First-principles data

We ran DFT-PBEsol on LaRuRh (space group Imma) and found that its lowest optical phonon at the zone centre (negative if imaginary) is 76.13 cm⁻¹. We ran MVS on Mg2ZnCd3Se2Te4 (space group C2) and found that its hole mass (harmonic mean over directions) is 0.421 m_e. We ran r2SCAN+D3(BJ) on AgNCO (space group P21/m) (-4.5% uniaxial strain along [100]) and found that its longest distance from Ag to its first shell of neighbours is 2.116 Å and its mean transverse strain is 1.141 %. We ran r2SCAN+SOC on Zr3TaN (space group Pm-3m) and found that its volume is 18.1 Å³/atom. When Zr3CuAl3Si2 (space group P-62m) is calculated with PET-MAD-S 1.6 (machine-learned potential), the lowest optical phonon at the zone centre (negative if imaginary) is 124.4 cm⁻¹. When CsKMg2Sb2 (space group P4mm) is calculated with SCAN, the calculated band gap is 1.45 eV. When NbWRu6Si4 (space group I4/mmm) (at 2 GPa) is calculated with DFT-PBEsol, the volume is 13.1 Å³/atom. Experiment gives unstrained Cu2SiS3 (Cc) a band gap of 2.56 eV (powder). We ran PBE0-1/3 on Cu2SiS3 (space group Cmc2_1) (-1% biaxial strain in the (001) plane) and found that its calculated smallest direct gap is 4.076 eV, its energy relative to the unstrained cell is 1.794 meV/atom and its mean in-plane stress, positive in tension is -1.621 GPa. We ran PET-OMat-S (machine-learned potential) on SrPd2Ga3 (space group P6/mmm) (remark: without LO-TO splitting) and found that its highest zone-center phonon frequency is 212 cm-1. When Rb2H2S (space group C2/c) is calculated with DFT-PBEsol (remark: without LO-TO splitting), the highest zone-center phonon frequency is 4003 cm-1. When ZrIrSb (space group F-43m) is calculated with PET-OMAD-S (machine-learned potential), the bulk modulus is 172 GPa. When IrCu (space group R-3m) is calculated with optB88-vdW, the lowest optical phonon at the zone centre (negative if imaginary) is 109.3 cm⁻¹. We ran DFT-PBEsol on YScIn2N4 (space group P4mm) (remark: doubtful) and found that its mean electronic relative permittivity is 10.33 and its long-wavelength refractive index (mean over directions) is 3.214. When Ni3ZnSi2 (space group P6/mmm) is calculated with DFT (r2SCAN), the phonon-limited resistivity at 300 K is 15.4 μΩ cm. We ran DFT-PBEsol on CrB-type TaB (remark: without LO-TO splitting) and found that its highest zone-center phonon frequency is 613 cm-1. We ran DFT-PBEsol on CaMg2Se3 (space group Immm) and found that its bulk modulus is 60 GPa. We ran DFT-PBEsol on Hf3Fe2Ni (space group P4/mmm) (+3% uniaxial strain along [100]) (remark: doubtful) and found that its energy relative to the unstrained cell is 9.070 meV/atom. When AgBi3O6 (space group P2/m) is calculated with DFT (r2SCAN), the lattice constant a is 3.954 Å, the lattice constant b is 5.677 Å, the lattice constant c is 6.953 Å, the density is 9.012 g/cm³, the mean distance to the nearest neighbour is 2.142 Å and the β of the conventional cell is 101.3 °. We ran DFT (r2SCAN) on HfTa5N6 (space group P-6m2) and found that its calculated band gap is 0.00 eV. We ran PET-MAD-S 1.6 (machine-learned potential) on Al3P2Sb (space group P-4m2) and found that its formation energy is -0.52 eV/atom. When Zr2ZnIn (space group Cmmm) is calculated with PET-OMAD-S (machine-learned potential), the lowest optical phonon at the zone centre (negative if imaginary) is 46.53 cm⁻¹. When Ir3Si (space group I4/mcm) is calculated with vdW-DF3-opt2, the volume is 13.8 Å³/atom. We ran vdW-DF3-opt2 on Al4TeSeS2 (space group R3m) and found that its formation energy is -0.73 eV/atom. When Y2AuO2 (space group I4/mmm) is calculated with hybrid DFT (HSE06), the bulk modulus is 89 GPa.